First-principles data

PET-OMat-S (machine-learned potential) gives tetragonal Ca₂LaSc (space group P4mm) a V/N of 36.2 Å³ per atom.
OFR2 predicts that orthorhombic TaNbGe (space group Fmmm) has a density of states within about 0.2 eV of the Fermi energy of 0.636 states/eV per atom.
r²SCAN+SOC gives rhombohedral Pb₂GeSn (space group R3̄m) a density of states within about 0.2 eV of the Fermi energy of 0.154 states/eV per atom.
PBEsol gives trigonal CsLiGeF₆ (space group P312) (-1.5% biaxial strain parallel to (0001)) a strain-induced change in total energy of 1.229 meV per atom and an average in-plane stress (σxx + σyy)/2 (tensile > 0) of -0.803 GPa.
GW (G₀W₀@HSE06) gives SnSi3 (space group R3m) (-1.6% biaxial strain in the (0001) plane) a theoretical Eg (direct) of 1.352 eV.
HISS gives tetragonal MgBr₂ (space group I4̄2d) a theoretical energy band gap of 6.08 eV. Measurements on MgBr2 (P-3m1) find a band gap of 8.2 eV.
HSE06 predicts that Ga2Al3N5 (space group Imm2) has a theoretical Eg (direct) of 4.412 eV. Measurements on Al0.6Ga0.4N (alloy, wurtzite, P63mc) find a band gap of 4.72 eV (film, 295 K, optical transmission).
PET-OMat-S+D3(BJ) (machine-learned potential) predicts that orthorhombic MgThN₂ (space group Pmmn) has a G_Hill of 51.25 GPa, a modulus of elasticity (Hill average) of 130.7 GPa, a Poisson's ratio (Voigt–Reuss–Hill average) of 0.276, a longitudinal wave velocity of the polycrystalline aggregate of 4.646 km/s, an aggregate shear-wave velocity VS of 2.587 km/s and an elastic Debye temperature θD of 344.6 K.
HSE06 gives hexagonal PdCu₆Ge (space group P6̄m2) a density of states within about 0.2 eV of the Fermi energy of 0.236 states/eV per atom.
WC predicts that monoclinic NaLiSrBr₄ (space group Cm) (under 2 GPa pressure) has a V/N of 27.1 Å³ per atom.
HSE06 gives monoclinic K₂CdBr₂Cl₂ (space group C2/m) (-0.75% biaxial strain parallel to (001)) a lattice parameter a of 14.58 angstrom, a lattice parameter b of 4.153 angstrom, a lattice constant c of 8.323 angstrom, a mass per unit volume of 3.210 g cm⁻³, a mean nearest-neighbour distance of 2.838 angstrom and a shortest Br–X distance (X in the first shell) of 2.869 angstrom.
r²SCAN predicts that TaNb2Mo5 (space group I4/mmm) (-1.5% biaxial strain in the (001) plane) (remark: without LO-TO splitting) has a top zone-centre optical mode of 265 cm-1.
r²SCAN+rVV10 predicts that trigonal WSn₃S₆Te₂ (space group P3m1) has a min. optical phonon freq. at Γ (imag. as negative) of -93.47 cm-1.
SevenNet-0 (machine-learned potential) gives NiPtBi2 (space group P-3m1) a bulk modulus of 107 GPa.
PBEsol gives cubic Co₃Al (space group Fm3̄m) a V/N of 11.0 Å³ per atom.
optB88-vdW gives half-Heusler ZrPdSn (+2% biaxial strain parallel to (111)) a strain-induced change in total energy of 11.19 meV per atom and an average in-plane stress (σxx + σyy)/2 (tensile > 0) of 4.042 GPa.